Calculated properties

According to r2SCAN, Ca3VCAs2 (space group P-6m2) has an average DOS within approximately ±0.4 eV of the Fermi level of 0.510 states/eV per atom, a spin polarization near the Fermi level of 30.01 % and a largest atomic spin magnetic moment of 2.092 Bohr magnetons.
At the PBE level, a nitrogen-on-sulfur substitution (next to 2 Zn) in orthorhombic ordered Mg0.5CdZn0.5SO (space group Amm2, no. 38) (substitution level 1/8) shows a total magnetization of the cell of 0.926 Bohr magnetons and a largest atomic spin magnetic moment of 0.310 Bohr magnetons.
According to r2SCAN, MnFe2Co2 (space group Imm2) has an average DOS within approximately ±0.2 eV of the Fermi level of 0.903 states/eV per atom, a spin polarization near the Fermi level of -51.31 % and a largest atomic spin magnetic moment of 2.988 Bohr magnetons.
At the HSE06@PBE level, the (110) surface of zinc-blende SiGe (space group F-43m) (15.7 Å film, hydrogen-capped) shows a calculated band gap of 1.49 eV. In the lab, Si0.5Ge0.5 (alloy, amorphous) shows an optical gap of 1.45 eV (film, hydrogenated a-Si,Ge:H, about 50 at.% Ge, glow discharge, Tauc plot).
According to MACE-MPA-0+D3(BJ) (machine-learned potential), monoclinic MgGeO3 (space group C2/m, no. 12) (remark: without LO-TO splitting) has a maximum zone-center phonon frequency (no LO-TO splitting) of 803 cm^-1. Measurements on MgGeO3 (R-3) find a highest zone-centre phonon of 719 cm⁻¹ (powder, 293 K, Raman spectroscopy).
At the rSCAN level, trigonal Mg3ZnCd2S3Se3 (space group P31m, no. 157) shows a hole effective mass (harmonic mean over directions) of 0.408 m_0.
According to PBEsol, MgNiO2 (space group P4/mmm) has an average DOS within approximately ±0.4 eV of the Fermi level of 0.434 states/eV per atom, a spin polarization near the Fermi level of -8.50 % and a MgO–NiO mixing energy (Fm-3m endmembers as reference) of -32.54 meV atom⁻¹.
At the PET-OMAD-S (machine-learned potential) level, neutral silicon on the tin site in trigonal ordered Ge0.5SiSn0.5C (space group P3m1, no. 156) (24-atom host supercell, chemical potentials taken from the elemental phases) shows an E_form of -1.09 eV.
According to PBEsol, SnSi3C4 (space group P-43m) has an electron band mass of 0.59 m_0.
According to PBEsol, a gold-on-silver substitution (site 1 of 2) in orthorhombic Ag3Cu3Sn2 (space group Pmm2, no. 25) (x_Au = 16.7%) has an average DOS within approximately ±0.4 eV of the Fermi level of 0.278 states/eV per atom.
According to PBEsol, a calcium-on-lanthanum substitution in cubic LaIr2 (space group Fd-3m, no. 227) (substitution level 1/8) has an average DOS within approximately ±0.4 eV of the Fermi level of 0.707 states/eV per atom.
According to PBEsol, the (11-20) surface of Cd2HgSeTe2 (space group P3m1) (9.0 Å film) has an electron affinity (EA) of 4.22 eV.
At the vdW-DF level, Ga substituting for Al in B2 NiAl (space group Pm-3m) (12.5% Ga) shows an average DOS within approximately ±0.4 eV of the Fermi level of 0.481 states/eV per atom.
According to PBE+D3(BJ), the (110) surface of GeO2 (space group C2221) (13.2 Å film) (remark: doubtful: it includes the strain energy of another functional's geometry) has a surface energy of 1.26 J m-2.
According to LDA, a nitrogen-on-oxygen substitution in trigonal ThHf2O6 (space group P-31m, no. 162) (x_N = 16.7%) has a total magnetization of the cell of 1 Bohr magnetons and a largest atomic spin magnetic moment of 0.476 Bohr magnetons.
According to PBE0@PBE, a nanosheet of monoclinic ordered W0.5Mo0.5S1.5Te0.5 (space group Pm, no. 6) (2-layer) (remark: doubtful) has an ionization potential (IP) of 6.42 eV.
According to LDA, Pt2GeSi (space group Pmc21) has an average DOS within approximately ±0.2 eV of the Fermi level of 0.235 states/eV per atom.
At the PBEsol level, alpha-Ga4GeO8 shows an a-axis lattice constant of 12.24 Å, a unit-cell edge length b of 3.015 Å and a unit-cell edge length c of 9.412 Å. Experiment gives Ga4GeO8 (C2/m) a = 12.169, b = 3.005, c = 9.414 Å (diffraction, on the paper's own axes).
At the PBE0 level, monoclinic ordered Hg0.4Zn0.6Te0.4S0.2Se0.4 (space group Cm, no. 8) (remark: doubtful: it includes the strain energy of another functional's geometry) shows a Hg2Zn3S3Se2–Hg2Zn3Te3Se2 mixing energy (R3m endmembers as reference) of 18.04 meV atom⁻¹.
According to PBEsol, monoclinic YScN2 (space group C2/m, no. 12) (remark: without LO-TO splitting) has a maximum zone-center phonon frequency (no LO-TO splitting) of 611 cm^-1.
According to PBE+D3(BJ), a nanosheet of monoclinic ordered Sn0.5Ge0.5Se2 (space group C2/m, no. 12) (layer count 1) has a mean nearest-neighbor separation of 2.609 Å, a thickness between the outermost atoms of 3.147 Å, an a-axis lattice constant of 3.710 Å and a unit-cell edge length b of 6.429 Å.
At the LDA level, a (10-10) film of Ru (about 9 Å thick, with Mo for the outermost Ru) shows a mean nearest-neighbor separation of 2.605 Å, a thickness between the outermost atoms of 7.649 Å and a nearest-neighbor distance between a substituted site and the rest of the film of 2.605 Å.
According to HSEsol, rhombohedral AgCrSe2 (space group R3m, no. 160) (+1% biaxial strain in the (0001) plane) has a calculated largest energy gap near the Fermi level of 1.068 eV, a calculated highest occupied to lowest unoccupied eigenvalue gap of 1.068 eV and a largest atomic spin magnetic moment of 3.055 Bohr magnetons. In experiments on AgCrSe2 (R3m), the ordered moment is 2.53 μB (for Cr, at 1.5 K, by neutron diffraction, on a powder). In experiments on unstrained AgCrSe2 (ordered layered phase, R3m), the band gap is 0.5 eV (single crystal, optical conductivity from reflectivity).
At the r2SCAN level, Al substituting for Ge (next to 6 Ag and 3 Sc) in ScAgGe (space group P31m) (1 in 18) shows an a-axis lattice constant of 6.894 Å, a unit-cell edge length c of 4.021 Å, a mean dopant-site bond length (CN = 9) of 2.720 Å and a relative change in volume per atom of 0.056 %.